Simulation summary

At the r2SCAN meta-GGA level, 4H-ZnS [P63mc] (started as P63mc (form 2)) shows a volume per atom of 19.6 Å³/atom. When it is measured, the volume is 19.81 Å³/atom (4-layer polytype, diffraction).